Within PBE, ordered Mg0.5Zn0.5O in Cm (-0.75% [100] uniaxial strain) is found to have a mean electron mass of 0.26 m_e.

RbPF6 in R-3 was studied in LDA, where its calculated smallest direct gap equals 7.263 eV.

Within r2SCAN, KLaRu2O6 in I-42m is found to have a net moment of 0.40 μB/atom.

Within MACE-MPA-0 (machine-learned potential), ordered In0.5Al1.5O3 in R3 (biaxial ε_∥ = +1.2%, (0001) plane) is found to have a volume of 9.9 Å³/atom.

Within r2SCAN+D4, orthorhombic SiS2 in Ibam (+1.6% biaxial strain in the (001) plane) is found to have a lowest optical phonon at the zone centre (negative if imaginary) of 68.72 cm⁻¹, a mean electronic relative permittivity of 3.734 and a long-wavelength refractive index (mean over directions) of 1.932.

Within SCAN, IrAuGe2 (iridium gold germanide) in Pmn21 is found to have a volume of 16.4 Å³/atom.

Within r2SCAN0, Ge2SbAlTe5 in P3m1 (biaxial ε_∥ = +2%, (0001) plane) is found to have a calculated band gap of 0.96 eV.

intermetallic CoAuSn8 in C222 (-2% [100] uniaxial strain) was studied in PBEsol, where its lattice constant a equals 6.280 Å, its lattice constant b equals 11.40 Å, its lattice constant c equals 6.420 Å, its density equals 8.715 g/cm³, its mean distance to the nearest neighbour equals 2.679 Å and its shortest distance from Sn to its first shell of neighbours equals 2.645 Å.

KNbSe2 (potassium niobium selenide) in P63/mmc (biaxial ε_∥ = -2%, (0001) plane) was studied in GW (G0W0@PBE), where its calculated band gap equals 1.03 eV.

ZrGeSiO6 in P2 was studied in PBE, where its calculated band gap equals 4.48 eV.

Within optB88-vdW, C15 ZrZn2 is found to have a volume of 16.4 Å³/atom. Measurements on ZrZn2 (Fd-3m) find a volume of 16.86 Å³/atom (diffraction).

PdCo2RuGe2 (palladium cobalt ruthenium germanide) in P-6m2 (P = 10 GPa) was studied in PBE, where its change in volume equals -5.320 %.